Within GGA-PBEsol, Ca2 Mg3 Pd2 (C2/m, No. 12) (-1% biaxial strain in the (001) plane) is found to have a density of electronic states g(E) within roughly 0.2 eV on either side of the Fermi level of 0.493 states/eV per atom, an energy difference ΔE with respect to the unstrained lattice of 1.045 meV/atom and an average in-plane normal stress (+ tensile, − compressive) of -0.755 GPa.

Within PET-OMat-S (machine-learned potential), Al3 Pd1 Sr1 (I4mm, No. 107) is found to have an elastic stiffness constant C44 of 36.91 GPa, a ν (Hill average) of 0.301, a polycrystalline P-wave velocity of 5.008 km s⁻¹, a polycrystalline transverse sound velocity of 2.670 km s⁻¹ and a θD^el of 320.9 K.

Ag1 Ba1 Mg1 (P4/nmm, No. 129) was studied in HSE, where its density of electronic states g(E) within roughly 0.2 eV on either side of the Fermi level equals 0.753 states/eV per atom, its Hill-averaged shear modulus GH equals 9.07 GPa, its aggregate Young's modulus Y (VRH) equals 23.78 GPa, its elastic stiffness constant C11 equals 37.23 GPa, its elastic stiffness constant C12 equals 14.38 GPa and its elastic stiffness constant C13 equals 16.60 GPa.

As1 Li1 Mg1 Pt1 (F-43m, No. 216) was studied in HSE, where its formation energy per atom equals -0.70 eV per atom.

Within r²SCAN, Ag2Cu5 (I4/mmm) is found to have a density of electronic states g(E) within roughly 0.2 eV on either side of the Fermi level of 0.283 states/eV per atom.

Within GGA-PBEsol, Al2 Se1 Si1 (I-42d, No. 122) is found to have a compression modulus of 63 GPa.

Within r²SCAN, cotunnite-type SrH2 (Pnma) is found to have a mean atomic volume of 14.9 Å3/atom. In experiments on it, the volume is 14.93 Å³/atom (293 K, diffraction).

Within PBEsol+DMFT, Mo2PtNi (Pmm2) is found to have a maximum PM-phase persistent d-shell moment of 0.113 μ_B, a maximum instantaneous local moment of a d shell of 1.762 μ_B and a ratio of the quasiparticle effective mass to the band mass of 1.240.

Within HSE, Hf3V2CN4 (P3m1) is found to have a computed band gap Eg of 0.00 eV.

Within HSE, Na2HgTe2 (I4/mmm) (remark: doubtful) is found to have a directionally averaged hole effective mass (harmonic mean) of 0.750 mₑ.

Within GGA-PBEsol, Ca2AlN4 (I4/mmm) (remark: without LO-TO splitting) is found to have a maximum zone-center phonon frequency (no LO-TO splitting) of 818 cm-1.

Mg3Ag2In (P4/mmm) was studied in GGA-PBEsol, where its mean atomic volume equals 19.2 Å3/atom.